Computed values

HSE predicts that W3MoSe6Te2 in P-6m2 has a calculated electronic band gap of 0.57 eV. GGA-PBE predicts that Ti2HfCN2 in P3m1 (-1.5% biaxial strain in the (11-20) plane) has a calculated electronic band gap of 0.00 eV. HSE06@PBE predicts that orthorhombic ordered MoS1.5Se0.5 in Pmm2, no. 25 (+3.6% biaxial strain in the (010) plane, other dimensions held) has a calculated electronic band gap of 0.73 eV. When MoS1.5Se0.5 (alloy, P63/mmc) is measured, the optical gap is 1.79 eV (1 layer, photoluminescence). GW (G₀W₀@PBE) gives cubic ordered BaZr0.5Ti0.5O3 in Fm-3m, no. 225 (at 7.5 GPa) a calculated electronic band gap of 3.82 eV. Measurements on BaZr0.5Ti0.5O3 (alloy, Pm-3m) at ambient pressure find a band gap of 3.3 eV (diffuse reflectance). HSE06@PBE gives a sheet of Si3C5 (-1.6% biaxial strain in its plane) a calculated electronic band gap of 1.40 eV. HSE predicts that tetragonal ordered W0.5Mo0.5O3 in P4mm, no. 99 has a calculated electronic band gap of 1.24 eV. GGA-PBE gives cubic CaTiO3 in Pm-3m a calculated electronic band gap of 1.93 eV. As measured, CaTiO3 (Pnma) has a band gap of 3.4 eV (single crystal). DFT-LDA gives tetragonal BaSrIrO4 in I4mm, no. 107 (+2.4% biaxial strain in the (001) plane) a calculated electronic band gap of 0.00 eV.